According to r2SCAN's bands fitted to HSE06's (with spin-orbit coupling), Ba4P2Pt (space group I-42d) (temperature: 600, bands: hse06, carriers: electrons, doping: 19) has an input bandgap (HSE06+SOC) of 1.13 eV.
According to r2SCAN meta-GGA, the (110) surface of Ga4SiSe4 (space group I-4) has a surface energy γ of 0.5 J/m².
At the derived from Berry phases for the Born charges (r2SCAN+U) level, CuFe2InSe4 (space group I-42m) shows a ⟨Z*⟩(In) of 2.71 e.
According to r2SCAN meta-GGA, the (001) surface plane of La2Nb12O37W3 (space group C2/m) has a surface energy γ of 0.7 J/m².
At the r2SCAN meta-GGA level, B4NZr3 (space group R-3m) shows a formation energy from the elements of -1.3 eV per atom.
At the r2SCAN+rVV10 level, ordered MgTe0.5Se0.5 (space group P63/mmc) shows a shear modulus μ of 35 GPa and an elastic modulus (E) of 87 GPa.
At the r2SCAN meta-GGA level, AlInO6Si2 (space group I41/a) shows a formation energy from the elements of -2.8 eV per atom.
According to a learned potential, Reuss's bound at 300 K, on a structure that the potential relaxed and DFT didn't, Al3Re4 (space group I4/mmm) has a MLFF Reuss bound on the bulk modulus at T = 300 K of 231.4 GPa.
According to r2SCAN meta-GGA, CMgN3Sc (space group P21/m) has a formation energy from the elements of -1.2 eV per atom.
At the the Boltzmann equation for a metal (on r2SCAN's electron-phonon coupling, with PBEsol's spin-orbit correction) level, C3HfMoTi (space group R-3m) (spin-orbit: if heavy) shows a r2SCAN electron-phonon resistivity at 300 K, SOC-corrected where applicable of 100.43 μΩ cm, a phonon-limited resistivity at 300 K along the most conductive direction (r2SCAN, with any spin-orbit correction) of 74.91 μΩ cm, a r2SCAN electrical resistivity anisotropy ratio (max/min, including any SOC correction) of 4.21, an electron λ_mfp (300 K, r2SCAN, any SOC correction applied) of 7.9 nm, an electron Drude lifetime τD at T = 300 K from r2SCAN, with spin–orbit correction if any of 19.1 fs and a r2SCAN square-wire resistivity ρ (w = 8 nm, T = 300 K, any SOC correction included) of 122.2 μΩ cm.
According to r2SCAN meta-GGA, Be15LiPd2 (space group P-6m2) has a shear modulus μ of 123 GPa and an elastic modulus (E) of 279 GPa.
According to r2SCAN+rVV10, Li2Ge2S5 (space group Imm2) has an average volume per atom of 21 Å³ per atom.
According to r2SCAN+rVV10 with independent particles and HSE06's gap, where absorption reaches 1 per μm, Mg3P16Te3 (space group Pmn21) has an E(α = 1 μm⁻¹) of 1.10 eV.
At the r2SCAN meta-GGA level, C3SiV4 (space group P63/mmc) shows a shear modulus μ of 154 GPa and an elastic modulus (E) of 384 GPa.
According to r2SCAN meta-GGA, HfSbTa (space group Pnma) has a shear modulus μ of 68 GPa and an elastic modulus (E) of 178 GPa.
At the r2SCAN+rVV10 level, TlTaW2Te6 (space group P-62m) shows a computed E_gap of 0.8 eV.
At the r2SCAN+rVV10 level, CdCuHgInS4 (space group I-4) shows an average volume per atom of 23 Å³ per atom.
According to r2SCAN meta-GGA, Zr2Si (dizirconium silicide) (space group I4/mcm) has a formation energy with respect to competing phases of -46 meV atom⁻¹ and a DOS(EF) of 0.44 per eV per atom.
According to Boltzmann equation in PET-MAD, on a structure that the potential relaxed and DFT didn't, MgB2C2 (space group Cmce) (temperature: 300) has an off-diagonal share of the lattice thermal conductivity at 300 K in an MLIP-based BTE calculation of 8.90 %, a four-phonon scattering fraction for heat-carrying phonons at 300 K (BTE, MLIP) of 4.9 %, a phonon mean free path at 50% cumulative lattice thermal conductivity at 300 K (BTE, machine-learning potential) of 13.9 nm, a κL along a at 300 K (MLIP, BTE) of 23.75 W m-1 K-1, a lattice contribution to the thermal conductivity along b at 300 K (Boltzmann transport, ML interatomic potential) of 20.66 W m-1 K-1 and a lattice thermal conductivity κL in the c direction at 300 K from the phonon BTE with a machine learning interatomic potential of 9.14 W m-1 K-1.
According to Boltzmann equation in PET-MAD, on a structure that the potential relaxed and DFT didn't, BiCsSb (space group C2/m) (temperature: 300) has a mean LTC at 300 K (phonon Boltzmann equation, machine-learned force field) of 0.43 W m-1 K-1, a lattice thermal conductivity along the most conductive direction at 300 K from the Boltzmann transport equation with a machine-learned potential of 0.54 W m-1 K-1, a lowest principal lattice thermal conductivity (LTC) at 300 K from a phonon BTE calculation with a machine learning potential (MLP) of 0.33 W m-1 K-1, an anisotropy factor κ_lat(max)/κ_lat(min) at T = 300 K from the BTE with MLIP force constants of 1.62, an isotopically pure mean κL at 300 K (MLIP, BTE) of 0.43 W m-1 K-1 and an average phonon broadening relative to mode frequency at 300 K from the BTE with a machine-learning force field of 5.53 %.
According to optB86b-vdW, GeS2 (germanium disulfide) (space group P42/nmc) has an average volume per atom of 23 Å³ per atom. In experiments on GeS2 (I-42d), the volume is 22.88 Å³/atom (diffraction).
At the HSE06 hybrid DFT level, monazite-type calcium sulfate (space group P21/c) shows a computed Eg^dir of 8.49 eV.
At the r2SCAN meta-GGA level, the (211) surface plane of AlRu2Sc4Zn (space group P4/mmm) shows a surface energy γ of 1.7 J/m².
At the r2SCAN meta-GGA level, SrLaTiN3 (space group P4/nmm) shows an average volume per atom of 16 Å³ per atom.
At the r2SCAN meta-GGA level, S7V4 (space group P21/m) shows an average volume per atom of 25 Å³ per atom.
At the r2SCAN meta-GGA level, orthorhombic gadolinium nickelate shows a density of 8.17 g/cm^3, a formation energy with respect to competing phases of -66 meV atom⁻¹, an atomisation energy per atom of 5.90 eV per atom and a DOS(EF) of 0.11 per eV per atom.
At the r2SCAN meta-GGA level, the (101) surface plane of AlAuTe4Zn2 (space group I-42m) shows a surface energy γ of 0.3 J/m².
According to DFT (PBEsol), Al3IrNb2 (space group P63/mmc) has an average volume per atom of 15 Å³ per atom.
At the r2SCAN meta-GGA level, Ca2Ga2O8Te (space group C2/m) shows an average volume per atom of 13 Å³ per atom.
According to r2SCAN+rVV10, the (20-1) surface plane of CuI (copper(I) iodide) (space group C2/m) has a surface energy γ of 0.1 J/m².
At the HSE06+D3 level, WSeS (tungsten sulfoselenide) (space group P63mc) shows a computed E_gap of 1.2 eV. In experiments on WSeS (P3m1), the optical gap is 1.89 eV (film, 1 layer, 4 K, reflectance contrast and photoluminescence).
At the r2SCAN meta-GGA level, Al2Hf5Mo (space group R-3m) shows a formation energy from the elements of -0.2 eV per atom.